Calculated properties

## InGaAl2Sb4 in P-4m2, at 1 GPa
PBEsol results
volume: 29.8 Å³ per atom

## MgZn2O3 in I-4m2, tetragonal, -2.25% isotropic strain within the (110) plane
PBEsol+D3 results
volume: 11.6 Å³ per atom

## NiAu2Zn in Fm-3m, cubic
WC results
volume: 14.6 Å³ per atom

## RbCuO2 in Cmcm, orthorhombic
PET-OMAD-S (machine-learned potential) results
volume: 19.2 Å³ per atom
experimental value: volume = 19.50 Å³/atom (diffraction)

## LaEuPo2 in P4/mmm, tetragonal
HSE06 results
volume: 37.0 Å³ per atom

## AgSn2Sb in R3m, rhombohedral
PBEsol results
volume: 26.0 Å³ per atom

## Co2RhNi3Mg6 in Immm, +1% biaxial strain in the (001) plane
r²SCAN+SOC results
volume: 13.9 Å³ per atom

## La2NiZn in Amm2
OFR2 results
volume: 24.6 Å³ per atom

## NaInSe2 in R3m, rhombohedral
PBEsol results
volume: 24.2 Å³ per atom
experimental value: NaInSe2 (R-3m): volume = 23.79 Å³/atom (diffraction)

## InS3 in P1, triclinic
rVV10 results
volume: 25.8 Å³ per atom

## SrMgAgSn2 in F222, orthorhombic
PET-MAD-S 1.6 (machine-learned potential) results
volume: 26.6 Å³ per atom

## Ta2Si3C5 in P3m1, -2.25% uniaxial strain along [0001]
HSE06 results
volume: 11.7 Å³ per atom

## SrCo2P2 in P3221, trigonal
SevenNet-l3i5 (machine-learned potential) results
volume: 16.2 Å³ per atom
experimental value: SrCo2P2 (I4/mmm): volume = 16.71 Å³/atom (diffraction)

## TiSnO4 in I-4m2, +4.5% biaxial strain in the (001) plane
mBEEF results
volume: 13.2 Å³ per atom

## C40 CrSi2 in P6222, hexagonal, -1% isotropic strain within the (0001) plane
LDA results
volume: 11.2 Å³ per atom
experimental value: unstrained CrSi2 (P6422): volume = 12.02 Å³/atom (diffraction)

## Li2ZnGeS4 in I-42m, tetragonal
PBEsol+U results
volume: 19.4 Å³ per atom
experimental value: Li2ZnGeS4 (Pc): volume = 19.84 Å³/atom (296 K, diffraction)

## CdZn4SSe4 in R3m
PBEsol results
volume: 22.8 Å³ per atom

## Zr2SiAsTe2 in P-4m2, tetragonal
HSE06+D3(BJ) results
volume: 21.0 Å³ per atom

## Cs2NaGaI4 in P2/m, monoclinic
vdW-DF3-opt1 results
volume: 42.9 Å³ per atom

## Ba2Bi2S5 in C2/m, monoclinic
PET-OMAD-S (machine-learned potential) results
volume: 29.5 Å³ per atom

## AgZn2InO4 in I-42m, tetragonal
PBEsol results
volume: 13.6 Å³ per atom

## Ga5N2Sb3 in R3m, rhombohedral
PET-MAD-S 1.6 (machine-learned potential) results
volume: 21.4 Å³ per atom

## SrCoIn2 in Cmcm
HSE06 results
volume: 23.4 Å³ per atom

## BaAlGaSiSe6 in P1, triclinic
r2SCAN results
volume: 26.9 Å³ per atom